Calculated properties

Compound  Space group  Theory  Volume [Å³/atom]  lab value
LaPd2GeSb  P4/nmm  PET-OMat-S (machine-learned potential)  21.4  -
Mg4AgAu5InHg  P2/m  GGA-PBEsol  17.9  -
Ba2Sr3Ca  Amm2  DFT-LDA  48.5  -
Co6Pd2FeNi  Amm2  MACE-MPA-0 (machine-learned potential)  12.2  -
Co2In2SnSb  Cm  PET-OMat-S (machine-learned potential)  19.9  -
ordered Cs0.5Rb0.25K0.25CdSb0.5As0.5  P1  GGA-PBEsol  31.9  -
ordered Ta0.75Nb0.25PtSi  Pm  PET-OMat-S (machine-learned potential)  15.3  -
Fe4Pt  I4/m  MACE-MPA-0 (machine-learned potential)  12.8  -
USbAs  P4/nmm  GGA-PBEsol  23.0  volume = 24.32 Å³/atom (diffraction)
Sc5Ru4In  P4/mmm  r2SCAN+rVV10  17.3  -
ordered Ta1.75Nb0.25C  Pm  r²SCAN  13.8  -
Zr2VSe6  C2/m  r2SCAN+D3(BJ)  24.5  -
Ti4Ni3PtGe4  P-43m  SevenNet-0 (machine-learned potential)  15.9  -
GaAlNP  Pmc21  r2SCAN+D3(BJ)-ATM  15.0  -
Ga4AlSb5  I-4m2  PET-OMAD-S (machine-learned potential)  28.6  -
Eu2ZnIn3  Cm  r²SCAN  26.6  -